DFT results

- In2CS [P-4m2]: RPA@r2SCAN enthalpy of formation 0.01 eV per atom
- Cr7Si [Pm-3]: MACE-MPA-0 (machine-learned potential) (remark: without LO-TO splitting) highest phonon wavenumber at q = 0 (without LO–TO splitting) 351 cm⁻¹
- Ca2Y3TiO8 [Cm]: MACE-MPA-0 (machine-learned potential) (remark: without LO-TO splitting) highest phonon wavenumber at q = 0 (without LO–TO splitting) 561 cm⁻¹
- Mo2IrO6 [P-3m1]: DFT-LDA (remark: not the ground state) electronic density of states near the Fermi level (within about 0.2 eV) 0.444 states/eV per atom, spin polarisation of the electronic states near the Fermi level -48.35 %, maximum local spin moment 1.503 μ_B
- Mg3Al2S6 [R3]: PET-OMAD-S (machine-learned potential) cell volume per atom 22.7 Å³ per atom
- MnPtNi2 [P4/mmm]: DFT (PBEsol) (remark: doubtful) magnetic moment 1.18 Bohr magnetons per atom
- Ti2TaMo5 [P42/mmc]: MACE-MPA-0 (machine-learned potential) bulk modulus 213 GPa
- Ca4In4AsP3 [Pm]: PET-OMAD-S (machine-learned potential) lowest optical-branch frequency at the BZ center (negative for an imaginary mode) 38.35 cm⁻¹
- LaCu2Ga [R-3m]: AM05 cell volume per atom 18.9 Å³ per atom
- CrCo2PtN [P4/mmm]: DFT (PBEsol) cell volume per atom 10.7 Å³ per atom
- NbCo6Ti5 [Cmmm]: DFT (r2SCAN) (remark: doubtful) bulk modulus 167 GPa
- RbCaVI2Cl4 [C2], alternating spin-up and spin-down (110) planes: hybrid DFT (HSE06) theoretical electronic band gap 2.68 eV
- Ti4In2Sn5Ge [Cm]: DFT (r2SCAN) electronic density of states near the Fermi level (within about 0.4 eV) 0.456 states/eV per atom
- Mn2CoGe [P4/mmm], -3% isotropic strain within the (001) plane: hybrid DFT (HSE06) (remark: doubtful: it relaxed to a cell whose proportions differ from the given one's by over 8%) electronic density of states near the Fermi level (within about 0.2 eV) 0.291 states/eV per atom, spin polarisation of the electronic states near the Fermi level -13.37 %, maximum local spin moment 4.184 μ_B, strain energy per atom 10.38 meV per atom, average in-plane normal stress (+ tensile, − compressive) -4.691 GPa
- Sc2Bi4O9 [C2/m]: DFT (PBEsol) enthalpy of formation -1.93 eV per atom
- Al7P6Sb [R3m]: DFT (PBEsol) cell volume per atom 21.6 Å³ per atom
- Zn3InAlSe6 [R3]: DFT (PBEsol) hole effective mass mh* harmonically averaged over directions 0.501 m0, G_VRH 22.61 GPa, Hill-averaged Young's modulus 57.76 GPa, C11 72.09 GPa, C12 30.70 GPa
- Mg2CoAs2O8 [P-1]: DFT (r2SCAN) (remark: doubtful: it includes the strain energy of another functional's geometry) enthalpy of formation -1.94 eV per atom
- AcMnTeO6 [P312]: hybrid DFT (HSE06) (remark: doubtful: the run may have ended in a false, metastable or unconverged electronic or spin state) theoretical electronic band gap 0.00 eV
- CoIrNiAl [Pmmm]: PET-OMat-S (machine-learned potential) (remark: without LO-TO splitting) highest phonon wavenumber at q = 0 (without LO–TO splitting) 336 cm⁻¹
- Ba2CuWO6 [I4/mmm]: DFT (PBEsol) magnetic moment 0.09 Bohr magnetons per atom
- YZn2O6 [P-31m]: DFT (r2SCAN) (remark: doubtful: the cells may be in different spin or electronic states, so their differences needn't come from the stated change) electronic density of states near the Fermi level (within about 0.2 eV) 1.302 states/eV per atom
- A15 Ta3Sn, at 2 GPa: MACE-MPA-0 (machine-learned potential) cell volume per atom 18.4 Å³ per atom; vs lab value: Ta3Sn (Pm-3n) at ambient pressure: volume 18.36 Å³/atom (diffraction)
- Ca2PtAu [Amm2], +2.4% [100] uniaxial strain, lateral dimensions fixed: vdW-DF2 electronic density of states near the Fermi level (within about 0.2 eV) 0.391 states/eV per atom, ⟨vF⟩ 6.376 10⁵ m/s, strain energy per atom 3.269 meV per atom, uniaxial stress (tension positive) 1.731 GPa
- Mo2SSeTe2 [P3m1]: rev-vdW-DF2 bulk modulus 46 GPa
- Na4ZnP2 [R-3m]: HSE12 theoretical min. direct gap 1.976 eV
- Fe6Si [R-3m], at 7.5 GPa: PBEsol+DMFT largest long-lived d-shell local moment in the paramagnetic state 1.984 μ_B, max. instantaneous d moment 2.402 μ_B
- NaMgSb [P4/nmm], -2% [110] uniaxial strain: WC theoretical electronic band gap 1.03 eV
- C54 TiGe2, +0.5% isotropic strain within the (010) plane: PBEsol+DMFT largest long-lived d-shell local moment in the paramagnetic state 0.094 μ_B, max. instantaneous d moment 1.638 μ_B, quasi-particle mass in units of the bare band mass 1.117
- Ge8Bi2AsP3 [Pm], at the lattice parameters of Sn8Bi2AsP3: DFT (PBEsol) theoretical electronic band gap 0.00 eV
- NiTeMoO6 [P21212]: rVV10 (remark: not the ground state) lowest optical-branch frequency at the BZ center (negative for an imaginary mode) 59.26 cm⁻¹
- NbMoAs4 [P2/m], +2.25% [010]/[001] shear strain: OFR2 electronic density of states near the Fermi level (within about 0.4 eV) 0.361 states/eV per atom